Computed values

KLiTlSb (R3m, No. 160), (11-20) surface, 9.4 Å film by rSCAN => ionization energy 3.6 eV
strontium orthogermanate (Fddd, No. 70), (010) surface, 5.2 Å film by r2SCAN+D3(BJ)-ATM => ionization energy 5.7 eV
potassium hydrosulfide (R3m, No. 160), (11-20) surface, 12.3 Å film by DFT (r2SCAN) => ionization energy 5.0 eV
SrHOBr (C2/m, No. 12), (010) surface, 10.6 Å film by hybrid DFT (HSE06) => ionization energy 6.8 eV
BiAlTe3 (P2_1/m, No. 11), (110) surface, 11.1 Å film by DFT (LDA) => ionization energy 5.6 eV
CdCl2-type nickel dioxide, 2D form, 3 layers by TASK => ionization energy 8.5 eV
In2Al2P3As (P3m1, No. 156), (11-20) surface, 6.1 Å film by DFT-PBEsol => ionization energy 5.5 eV
La5PSb4 (I4/mmm, No. 139), (100) surface, 9.0 Å film by DFT (r2SCAN) => ionization energy 3.5 eV
BaMgO2 (P4/nmm, No. 129), (100) surface, 11.8 Å film by OFR2 => ionization energy 4.0 eV
4H-germanium (P6_3/mmc, No. 194), (10-11) surface, 10.9 Å film, hydrogen-capped by DFT-PBEsol => ionization energy 4.4 eV
barium sulfate (Pnma, No. 62), (001) surface, 10.7 Å film by DFT-PBEsol => ionization energy 6.7 eV
YFBr2, point defect Te_Br in a sheet, 1 in 18 by GAM => ionization energy 6.3 eV
InAl4As2Sb3 (Cm, No. 8), (010) surface, 6.4 Å film by DFT (LDA) => ionization energy 5.2 eV
SrAuAs (I41md), (110) surface, 12.4 Å film by DFT-PBEsol => ionization energy 3.7 eV
Zr2S3Se (Pmn21), sheet, 1 layer by rVV10 => ionization energy 6.2 eV; vs expt.: ZrS1.5Se0.5 (alloy, P-3m1): ionisation energy 6.74 eV ((001) face, photoemission threshold)
Cd3Se2Te (Imm2, No. 44), (100) surface, 13.2 Å film by DFT (r2SCAN) => ionization energy 5.8 eV
4H-silver iodide, 2D form, 3 layers by optPBE-vdW => ionization energy 5.8 eV
cadmium germanium nitride, (010) thin film, about 14 Å thick (on the ordered crystal's own axes), with Hg for the outermost Cd by hybrid DFT (HSE06) => ionization energy 6.5 eV
Ba5SnS6 (C2/m, No. 12), (010) surface, 19.9 Å film by hybrid DFT (HSE06) => ionization energy 3.4 eV
MgLaNO (Pca2_1, No. 29), (100) surface, 14.2 Å film by vdW-DF3-opt1 => ionization energy 3.6 eV
TiTe4 (P4/mcc, No. 124), (110) surface, 9.1 Å film by r2SCAN+SOC => ionization energy 4.7 eV
Hf2Zr3S7Se3, Sn substituting for Hf (next to 2 S and 4 Se) in a sheet, 1 in 4 by DFT (r2SCAN) => ionization energy 6.4 eV
hafnium disulfide, point defect Ti_Hf in a sheet, 6.25% Ti by rev-vdW-DF2 => ionization energy 6.7 eV
Mg2SeTe (R-3m, No. 166), (11-20) surface, 8.0 Å film by DFT (LDA) => ionization energy 4.9 eV